Crystal	Space group	Theory	Average volume per atom [Å³ per atom]	observed
SnNbS2	P63/mmc	DFT (r2SCAN)	21.1	volume = 20.78 Å³/atom (diffraction)
2H-NbS2	-	DFT (PBEsol)	18.5	-
Li3PH(BH4)	P1	r²SCAN+rVV10	10.4	-
ErIrSn	P-62m	DFT (r2SCAN)	20.6	-
K3AgSe2 (potassium silver selenide)	R-3c	r²SCAN+rVV10	34.3	-
Ti-Tc compound TiTc2	I4/mmm	DFT (r2SCAN)	14.6	-
CdF2·2H2O	C2/m	r²SCAN+D4	9.7	-
LiSr2AgAs2 (lithium strontium silver arsenide)	P-6m2	r²SCAN+rVV10	24.0	-
Cs2BrClF2	R-3m	DFT (r2SCAN)	35.0	-
LiCu3Be(BF4)F8	P1	r²SCAN+rVV10	10.8	-
Rh-Ir-Pt-Cu compound Rh2IrPt4Cu2	Immm	r²SCAN+rVV10	13.9	-
B4N4H3F3	R3	r²SCAN+rVV10	8.9	-
BaHgO2 (barium mercury oxide)	R-3m	DFT (r2SCAN)	23.8	BaHgO2 (P6322): volume = 20.59 Å³/atom (diffraction)
NbTeSe	P3m1	DFT (r2SCAN)	25.8	-
CsPdBr3 (cesium palladium bromide)	Pm-3m	HSE06+D3	27.8	-
ordered Ba0.5Sr0.5Br2	Pmc2_1	r²SCAN+rVV10	31.8	-
Dy-Co-In compound DyCoIn5	P4/mmm	DFT (r2SCAN)	21.9	-
BaY2Te4 (barium yttrium telluride)	Pnma	r²SCAN+rVV10	35.5	volume = 34.95 Å³/atom (diffraction)
CuAsTe2	P3m1	hybrid DFT (HSE06)	25.8	-
NaTi2Ni3Sb3	Imm2	DFT (r2SCAN)	17.7	-
PbLa2S4 (lead lanthanum sulfide)	I-42d	DFT (r2SCAN)	24.5	-
Rb3GaTe3 (rubidium gallium telluride)	P6_3/m	DFT (r2SCAN)	49.9	-
AlS (aluminum sulfide)	R3m	r²SCAN+rVV10	21.8	-
Li-Au compound LiAu2	Fd-3m	DFT (r2SCAN)	19.2	-